| Formula | Symmetry | System | Theory | Remark | Result | experiment |
|---|---|---|---|---|---|---|
| GeBi2Se2Te2 | - | free-standing 2D crystal, +2% uniaxial strain in its plane, at right angles to a shortest lattice vector | optB88-vdW | doubtful | work function Φ 4.7 eV | - |
| rhombohedral AlFeBi2O6 | R3, #146 | - | vdW-DF-C09 | - | net magnetic moment μ 0.5 μB/atom | - |
| orthorhombic BiInCu6 | Pmm2, #25 | - | PBE+SOC | - | computed bandgap 0.0 eV | - |
| orthorhombic ZnCd2MgSe4 | Amm2, #38 | - | PET-OMat-S (machine-learned potential) | - | atomic volume 27 A^3/atom | - |
| tetragonal Mn2ZnO4 | I41/a, #88 | - | SevenNet-0 (machine-learned potential) | not the ground state | atomic volume 11 A^3/atom | Mn2ZnO4 (I41/amd): volume 10.80 Å³/atom (diffraction) |
| cubic AuLa | Pm-3m, #221 | - | LDA | - | density of states within about 0.2 eV of the Fermi energy 0.908 states/eV per atom; mean carrier speed at the Fermi energy 5.921 10⁵ m/s | - |
| tetragonal CuLiH2 | P4/mmm, #123 | - | PBE | - | density of states within about 0.2 eV of the Fermi energy 0.065 states/eV per atom | - |
| ThCr2Si2-type Ru2BaAs2 | - | - | SCAN | - | atomic volume 21 A^3/atom | - |